First-principles data

Calculations on Li2TaNbS6 (space group #146) with DFT-PBE yield an a-axis length of 6.319 Å, a c lattice constant of 16.93 Å, a crystallographic density D_x of 4.085 g/cm^3, a mean distance to the closest neighbouring atom of 2.373 Å, a d_min(Nb–first shell) of 2.330 Å and a d_max from Nb to its first coordination shell of 2.629 Å.

With DFT-PBEsol, we obtain for K10N3I (space group #187) an a-axis length of 10.38 Å, a c lattice constant of 5.434 Å, a crystallographic density D_x of 1.834 g/cm^3, a mean distance to the closest neighbouring atom of 2.885 Å, a d_min(I–first shell) of 3.969 Å and a d_max from I to its first coordination shell of 3.969 Å.

With DFT-PBE, we obtain for Mo6Mn6P7 (space group #174) an a-axis length of 9.362 Å and a c lattice constant of 3.307 Å.

With DFT-PBEsol, we obtain for paraelectric LiTaO3 an a-axis length of 5.190 Å, a c lattice constant of 13.67 Å, a crystallographic density D_x of 7.368 g/cm^3 and a mean distance to the closest neighbouring atom of 1.974 Å. When LiTaO3 (R-3c) is measured, a = 5.22, c = 13.763 Å (trigonal). When LiTaO3 (R3c) is measured, the density is 7.428 g/cm³ (stoichiometric composition).

Calculations on Lu8CoIn3 (space group #186) with DFT-PBE yield an a-axis length of 10.14 Å and a c lattice constant of 6.870 Å. In the lab, it shows a = 10.117, c = 6.798 Å (X-ray powder diffraction).

With PBE+D3(BJ), we obtain for HfSSe (space group P3m1) (-1.5% uniaxial strain along [1-100]) an a-axis length of 3.618 Å, a c lattice constant of 5.938 Å, a crystallographic density D_x of 7.080 g/cm^3, a mean distance to the closest neighbouring atom of 2.567 Å, a d_min(S–first shell) of 2.524 Å and a d_max from S to its first coordination shell of 2.533 Å.

Calculations on LiCuInS3 (space group #44) (at 4.5 gigapascals) with DFT-PBE yield an a-axis length of 3.460 Å, a unit cell dimension b of 4.435 Å, a c lattice constant of 13.98 Å, a crystallographic density D_x of 4.356 g/cm^3, a mean distance to the closest neighbouring atom of 2.361 Å and a d_min(Cu–first shell) of 2.225 Å.

Calculations on L10 MnGa with DFT-PBE yield an a-axis length of 2.707 Å, a c lattice constant of 3.667 Å, a crystallographic density D_x of 7.704 g/cm^3 and a mean distance to the closest neighbouring atom of 2.650 Å.

Calculations on CoAl2 (space group #164) (magnetic ordering: ferromagnetic) with DFT (LDA) yield an a-axis length of 2.739 Å, a c lattice constant of 6.005 Å, a crystallographic density D_x of 4.805 g/cm^3 and a mean distance to the closest neighbouring atom of 2.401 Å.

With DFT-PBE, we obtain for rock-salt ScSe (+2.4% uniaxial strain parallel to [111]) an a-axis length of 5.493 Å, a crystallographic density D_x of 4.970 g/cm^3, a mean distance to the closest neighbouring atom of 2.747 Å, a d_min(Se–first shell) of 2.747 Å, a d_max from Se to its first coordination shell of 2.747 Å and an avg. transverse strain ε_T of -0.875 %. Measurements on unstrained ScSe (NaCl type, Fm-3m) find a = 5.398 Å (298 K).

Calculations on TiPtSi2 (space group #47) (-1.2% uniaxial strain parallel to [010]) with DFT-PBEsol yield an a-axis length of 3.494 Å, a unit cell dimension b of 3.798 Å, a c lattice constant of 4.202 Å, a crystallographic density D_x of 8.906 g/cm^3, a mean distance to the closest neighbouring atom of 2.580 Å and a d_min(Si–first shell) of 2.580 Å.

With DFT-PBEsol, we obtain for Ba2ZrPbO6 (space group #123) (+2% uniaxial strain parallel to [110]) an a-axis length of 4.270 Å, a c lattice constant of 8.411 Å, a crystallographic density D_x of 7.246 g/cm^3, a mean distance to the closest neighbouring atom of 2.280 Å, a d_min(O–first shell) of 2.054 Å and a d_max from O to its first coordination shell of 2.151 Å.

With DFT-PBEsol, we obtain for NaMgSb (space group #129) an a-axis length of 4.610 Å, a c lattice constant of 7.634 Å, a crystallographic density D_x of 3.461 g/cm^3 and a mean distance to the closest neighbouring atom of 2.981 Å. Measurements on it find a = 4.653, c = 7.64 Å (diffraction).

With DFT-PBE, we obtain for Hf3Zr2N5 (space group #166) ((0001) biaxial strain, ε = -1%) an a-axis length of 3.190 Å, a c lattice constant of 39.93 Å, a crystallographic density D_x of 11.16 g/cm^3, a mean distance to the closest neighbouring atom of 2.251 Å, a d_min(Hf–first shell) of 2.226 Å and a d_max from Hf to its first coordination shell of 2.276 Å.

Calculations on CaVAsO6 (space group #8) ((001) biaxial strain, ε = -0.5%) with DFT (r2SCAN) yield an a-axis length of 10.30 Å, a unit cell dimension b of 3.691 Å, a c lattice constant of 6.919 Å, a crystallographic density D_x of 3.404 g/cm^3, a mean distance to the closest neighbouring atom of 1.765 Å and a d_min(O–first shell) of 1.624 Å.

With DFT (r2SCAN), we obtain for Si4CSn3 (space group #6) (+1.6% uniaxial strain parallel to [100]) an a-axis length of 5.739 Å, a unit cell dimension b of 3.855 Å, a c lattice constant of 7.994 Å, a crystallographic density D_x of 4.511 g/cm^3, a mean distance to the closest neighbouring atom of 2.244 Å and a d_min(Si–first shell) of 1.909 Å.